Compound, Symmetry, Case, Method, Remark, Result, expt.
AlB2-type MnB2, P6/mmm, "neutral manganese-on-boron antisite defect (Mn_B), 24 atoms/cell", GGA-PBE, -, density of electronic states g(E) within roughly 0.4 eV on either side of the Fermi level 0.446 states/eV per atom; spin polarization P close to the Fermi level 2.91 %; total magnetization of the cell 3.747 μB; maximum local spin moment 2.111 μB, -
KH, Fm-3m, -, GGA-PBEsol, -, volume 21.6 Å³ per atom, volume = 23.15 Å³/atom (diffraction)
Sc3YIn2Al3N9, P31m, -, PET-OMAD-S (machine-learned potential), -, isotropic shear modulus μ (Hill approximation) 125.0 GPa; E_VRH 310.4 GPa; highest Γ-point phonon frequency of the simulation cell 673.3 cm^-1; energy relative to the composition-weighted average of ScInAlN3 and ScYAlN3 in their P3m1 forms -16.71 meV/atom; Poisson's ratio (Voigt–Reuss–Hill average) 0.242; longitudinal wave speed cL in a polycrystal 8.077 km/s, -
α-cristobalite SiO2, -, "(001) facet, 7.1-Å-thick slab", GGA-PBE, -, surface energy γ 1.88 J/m^2, "SiO2 (amorphous, fused silica): mean surface energy = 0.3 J/m² (approximate, solid-vapour)"
Mg6S5Se, P3m1, -, HSEsol, -, computed largest eigenvalue gap in the neighborhood of the Fermi level 3.804 eV; computed energy of the lowest unoccupied state relative to the highest occupied state 3.804 eV, -
FeSi-type PdAl, -, "(001) facet, 4.9-Å-thick slab", GGA-PBE, -, density of electronic states g(E) within roughly 0.2 eV on either side of the Fermi level 0.535 states/eV per atom, -
Al2GaAs3, Imm2, "(010) facet, 6.1-Å-thick slab", r²SCAN, -, CBM depth below vacuum 4.80 eV, -
B6N3As2P, P31m, -, GGA-PBE, -, longitudinal wave speed cL in a polycrystal 9.401 km/s; vt (polycrystal) 5.652 km/s; Debye characteristic temperature from elastic data 877.8 K, -
TiCoBi, F-43m, "(110) facet, 6.3-Å-thick slab", DFT-LDA, -, ionization energy 4.41 eV, -
galena (PbS), Fm-3m, "(110) surface, 8.3 Å film", GGA-PBEsol, -, ionization energy 4.61 eV, PbS (Fm-3m): ionisation energy = 5 eV (photoemission threshold)
Li2CaAg3, P-3m1, -, DFT-LDA, doubtful: the cell and its end members may not have kept one structure, energy relative to the composition-weighted average of LiAg and CaAg in their Pm-3m forms 42.06 meV/atom, -
WMoN, I-4m2, -, GGA-PBEsol, -, density of electronic states g(E) within roughly 0.2 eV on either side of the Fermi level 0.656 states/eV per atom, -
Cd2SeTe, R3m, "(11-20) surface, 4.5 Å film", optB88-vdW, -, ionization energy 5.66 eV, -
Ca3Ag3AsP2, P3, "neutral missing phosphorus atom (v_P) (next to 6 Ag and 3 Ca), 27 atoms/cell", r²SCAN, -, computed energy of the lowest unoccupied state relative to the highest occupied state 0.000 eV, -
tetragonal WSi2, I4/mmm, "neutral W vacancy, under -0.5% of biaxial strain in the (001) plane, 27-atom cell, W-rich", GGA-PBEsol, -, formation energy 3.32 eV, -
AlAs, -, "thin (110)-oriented layer, thickness of about 14 Å, with substitution of the outermost As by N", PBEsol+D3(BJ), -, work function 4.73 eV, -